Computed values

We ran GGA-PBE on antimony incorporated on the bismuth sublattice in Li2MgBi (space group P4/mmm) (substitution level 1/8) (remark: doubtful) and found that its density of states within about 0.4 eV of the Fermi level is 0.257 states/eV per atom. We ran PBE+D3(BJ) on the (001) facet of rock salt ZnO (8.5 Å thin film) and found that its electron affinity is 4.27 eV. Measurements on ZnO (P63mc) find an electron affinity of 4.5 eV. When layered hexagonal AlN (space group P63/mmc) is calculated with GGA-PBE, the lattice constant a is 3.312 Å and the lattice constant c is 4.188 Å. We ran GGA-PBE on ZnCdAl4O8 (space group F-43m) and found that its energy of mixing from CdAl2O4 and ZnAl2O4 in the Fd-3m structure is 15.73 meV/atom and its highest zone-centre vibration of the computed cell is 803.3 cm⁻¹. When the (100) facet of MgSc2Ga2 (space group P4/mbm) (3.6 Å thin film) is calculated with LDA, the density of states within about 0.2 eV of the Fermi level is 1.227 states/eV per atom. When the (10-11) surface of As3P (space group R-3m) (10.8 Å film) is calculated with SCAN (remark: doubtful: it includes the strain energy of another functional's geometry), the surface energy is 0.29 J/m2. We ran HSE06 on the (010) facet of TiO2 (space group Pnma) (9.4 Å thin film) and found that its electron affinity is 3.91 eV. Measurements on TiO2 (phase not stated) find an electron affinity of 4 eV. We ran GGA-PBEsol on a neutral germanium vacancy in GeSi7 (space group Pm) (32 atoms/cell) and found that its calculated gap between filled and empty levels is 0.000 eV. When neutral sulfur on the mercury site in HgZn3S4 (space group P-4m2) (biaxially strained by +1.2% in the (001) plane (ordered-cell indices), supercell of 32 atoms, chemical potentials of the pure elements) is calculated with PET-OMat-S (machine-learned potential), the formation energy is 1.90 eV. We ran r²SCAN on neutral nickel on the palladium site in FePdNi2 (space group P4/mmm) (32 atoms/cell) and found that its mean outward shift of the defect site's first shell of neighbours is -0.048 Å and its largest shift of a host atom is 0.053 Å. When indium incorporated on the tin sublattice (next to 4 Hf, 4 Ni and 2 Ti) in HfTiNi2Sn2 (space group Pmn21) (substitution level 1/8) is calculated with GGA-PBE, the substitution energy is 1.12 eV. When the (001) facet of MoPt2-type VPt2 (8.4 Å thin film) is calculated with GGA-PBE, the density of states within about 0.2 eV of the Fermi level is 1.299 states/eV per atom. When the (010) facet of BAlN2 (space group Pmn21) (20.2 Å thin film) is calculated with LDA, the ionization potential is 4.83 eV. We ran r²SCAN on a neutral tungsten vacancy in TiWSi4 (space group F222) (36 atoms/cell) and found that its density of states within about 0.4 eV of the Fermi level is 0.314 states/eV per atom. We ran HSE06@PBE on antimony incorporated on the sulfur sublattice in chalcopyrite LiInS2 (doped with 6.25% antimony) (remark: doubtful) and found that its calculated widest gap near the Fermi level is 1.025 eV. Experiment gives undoped LiInS2 (orthorhombic wurtzite-type (beta-NaFeO2 type), Pna21) a band gap of 3.57 eV (single crystal, 300 K, optical absorption edge). When a neutral hydrogen interstitial in tetragonal ZrOS (space group P4/nmm) (48-atom simulation cell, with respect to the elemental phases) is calculated with GGA-PBE, the formation energy is 2.01 eV. When Ga substituting for Al (next to 4 As) in Al2PAs (space group R3m) (1 in 16) is calculated with PBEsol+D3 (remark: doubtful: it includes the strain energy of another functional's geometry), the substitution energy is 0.26 eV. When delta-Al3Ni2 (space group P-3m1) is calculated with GGA-PBE, the volume is 13.9 Å³/atom. When a 2D sheet of W2MoS5Se (space group Cm) (2 monolayers) is calculated with PBE+D3(BJ) (remark: doubtful), the ionization potential is 4.91 eV. When a 2D sheet of Sn2GeTe5Se is calculated with r²SCAN (remark: doubtful: it includes the strain energy of another functional's geometry), the energy of mixing from Sn2GeSe6 and Sn2GeTe6 as such sheets is 22.00 meV/atom. We ran GGA-PBEsol on the (110) surface of ZrSiO4 (space group F-43m) (8.8 Å film) and found that its calculated band gap is 1.12 eV. In experiments on bulk ZrSiO4 (body-centred tetragonal, I41/amd), the band gap is 6.5 eV (approximate). When the (11-20) surface of Ru2Ni (space group P-3m1) (3.9 Å film) is calculated with AM05, the calculated band gap is 0.00 eV. We ran MACE-MPA-0+D3(BJ) (machine-learned potential) on a 2D sheet of rhombohedral Bi2Se3 (space group R-3m) (1 layer thick) and found that its cleavage energy is 0.37 J/m2. When the (010) facet of InGaAl2N4 (space group Cm) (6.5 Å thin film) is calculated with GGA-PBE, the surface energy is 1.62 J/m2.